DFT results

formula	symmetry	case	lab value	theory	remark	result
Au2Ag5PdIn2	Pm	-	-	SevenNet-l3i5 (machine-learned potential)	-	transverse speed of sound in a polycrystal 1.036 km/s; elastic Debye temperature 131.7 K
wurtzite CdTe	-	neutral copper in an interstitial position (Cu_i), calculated in a cell of 36 atoms	-	DFT-PBEsol	-	largest shift of a host atom 0.076 Å
Y3LuN4	Pm-3m, cubic	-	-	DFT-PBE	-	bulk modulus 164 GPa
orthorhombic NiGe	-	(0 1 0)-oriented surface, 5.2 Å thick	-	DFT-PBE	-	density of states within about 0.4 eV of the Fermi level 0.575 states/eV per atom
Li	-	(11-20) surface slab, thickness ≈ 8 Å, Y substituted for the outermost Li	-	DFT-r2SCAN	-	theoretical band gap 0.00 eV
molybdenite (MoS2)	P6_3/mmc, hexagonal	neutral molybdenum vacancy (V_Mo), calculated in a cell of 24 atoms	-	DFT (LDA)	doubtful: the moment doesn't fit the electron count, so bands are partly filled on this k-mesh	net spin moment of the cell 1.65 μB; largest spin moment on one atom 0.212 μB
NbSb2	C2/m, monoclinic	(0 1 0)-oriented surface, 3.6 Å thick	-	DFT-PBEsol	-	surface energy 1.26 J/m2
ordered GaSe0.5S0.5	P6_3mc, hexagonal	two-dimensional (2D) nanosheet, 1-layer	-	r2SCAN+D3(BJ)	-	cleavage energy 0.27 J/m2
zincblende TaC	-	(1 1 0)-oriented surface, 8.5 Å thick	TaC (Fm-3m): work function 3.93 eV (298 K)	rev-vdW-DF2	-	work function 4.40 eV
AlInGa4As6	Cm, monoclinic	(0 1 0)-oriented surface, 18.2 Å thick	-	DFT-PBEsol	-	surface energy 0.66 J/m2
RuIr	P-6m2, hexagonal	-	-	DFT-PBEsol	-	formation energy -0.04 eV/atom
WCo2Ni2Si7	R3m, rhombohedral	-	-	PET-OMat-S (machine-learned potential)	-	elastic constant C44 63.33 GPa; Poisson's ratio (Hill average) 0.323
Cd	I4/mmm, tetragonal	(1 0 0)-oriented surface, 13.4 Å thick	Cd (phase not stated): mean surface energy 0.675 J/m² (563 to 573 K)	DFT-PBEsol	-	surface energy 0.60 J/m2
InS	R3m, rhombohedral	two-dimensional (2D) nanosheet, 4L	-	PET-MAD-S 1.6+D3(BJ) (machine-learned potential)	-	cleavage energy 0.33 J/m2
wurtzite InP	P63mc	(11-20) surface, 6.2 Å film	InP (F-43m): surface energy 0.86 J/m² (single crystal, (110) face, indentation bend fracture)	PBE+D4	doubtful: it includes the strain energy of another functional's geometry	surface energy 0.77 J/m2
NiBi2	C2/m, monoclinic	(0 0 1)-oriented surface, 5.5 Å thick	-	DFT-PBE	-	work function 3.98 eV
GaSe	-	sheet	-	DFT-PBEsol	-	lattice constant a 3.758 Å; height between the outermost atoms 4.804 Å
L10 NiCu	-	neutral copper vacancy (V_Cu), 32-site supercell, μ_Ni at the Ni-rich limit	-	DFT-PBEsol	-	formation energy 1.84 eV
edgarbaileyite (Hg6Si2O7)	-	-	a = 11.725, b = 7.698, c = 5.967 Å (Guinier X-ray powder diffraction, on the paper's own axes), density 9.4 g/cm³ (edgarbaileyite, directly measured)	PBE+D3(BJ)	-	lattice constant a 11.93 Å; lattice constant b 7.603 Å; lattice constant c 6.123 Å; density 8.806 g/cm³; mean distance to the nearest neighbour 1.858 Å; β of the conventional cell 111.4 °
vacancy-ordered double perovskite Cs2SnCl6	Fm-3m, cubic	neutral hydrogen in an interstitial position (H_i), 36-atom cell, chemical potentials of the pure elements	-	SevenNet-0+D3(BJ) (machine-learned potential)	-	formation energy 0.19 eV
Zn4TeSeS2	P-42m	-	-	PBEsol+D3(BJ)	-	longitudinal speed of sound in a polycrystal 4.610 km/s; transverse speed of sound in a polycrystal 2.325 km/s; elastic Debye temperature 277.0 K
ZrTiGeSi3	C2	-	-	DFT-PBE	-	shortest distance between two atoms 2.608 Å
RuNiAl2	P4/mmm, tetragonal	(1 1 0)-oriented surface, 6.3 Å thick	-	DFT-PBEsol	-	density of states within about 0.2 eV of the Fermi level 0.503 states/eV per atom
YRe2GeC	Cmcm, orthorhombic	-	-	DFT-PBEsol	-	density of states within about 0.4 eV of the Fermi level 0.532 states/eV per atom